Computed values

trigonal Cd2HgZnS4 (P3m1) | PBEsol | cell volume per atom: 23.5 Å3/atom
Fe2Co3Ag3 (P4mm), -0.75% uniaxial strain along [001] | PET-OMat-S (machine-learned potential) | cell volume per atom: 13.9 Å3/atom
rhombohedral Bi2Te3 (dibismuth tritelluride) (R-3m) | PBE+D3 | calculated minimum direct energy gap: 0.249 eV [measured: smallest direct gap 0.18 eV]
orthorhombic HfZrSi2O8 (Pmmm), on the lattice of HfZrGe2O8 | PBE | average nearest-neighbor distance ⟨dNN⟩: 1.962 Å | mean bond length between the Si site and its 6 nearest neighbours: 1.971 Å
monoclinic Ag2CoSn (Pm) | MACE-MPA-0 (machine-learned potential) | cell volume per atom: 17.4 Å3/atom
tetragonal BaSnO2 (P4mm) | rev-vdW-DF2 (remark: without LO-TO splitting) | highest Γ-point phonon frequency: 323 cm⁻¹
Y2ScInN4 (I4/mmm), +2% biaxial strain in the (110) plane | PBEsol | cell volume per atom: 13.7 Å3/atom
rhombohedral YSc2Ga2N5 (R-3m) | PET-MAD-S 1.6 (machine-learned potential) | bulk modulus B: 203 GPa
Cs2CaH2Cl2 (P4/mmm) | PBE+D4 | E_form: -1.36 eV per atom
half-Heusler TiPdSn (F-43m) | HSE06 | calculated electronic band gap: 0.81 eV
rhombohedral GaSbTe3 (R3m) | LDA (remark: without LO-TO splitting) | highest Γ-point phonon frequency: 173 cm⁻¹
orthorhombic BaCoSO (Cmcm), -1% biaxial strain in the (100) plane | PBEsol+U | highest spin magnetic moment among all atomic sites: 2.615 Bohr magnetons [measured: unstrained BaCoSO (orthorhombic, BaZnSO type, Cmcm): ordered moment 3.017 μB (single crystal, for Co, 100 K, neutron Laue diffraction refinement)]
tetragonal Zr3TiO8 (I-42m), -2% biaxial strain in the (110) plane | PBEsol | strain along the (110) plane normal: 2.597 %
monoclinic SiO2 (silicon(IV) oxide) (C2/c), -2.25% biaxial strain in the (001) plane | PBEsol | cell volume per atom: 12.5 Å3/atom [measured: unstrained SiO2 (C2/c): volume 17.22 Å³/atom (diffraction)]
Cs5RbCl6 (P2/m) | PBE | GH: 7.89 GPa | Hill Young's modulus EH: 20.18 GPa
trigonal ScAlN2 (P3m1), at 20 GPa | r2SCAN | hole conductivity effective mass (directional harmonic mean): 0.419 m0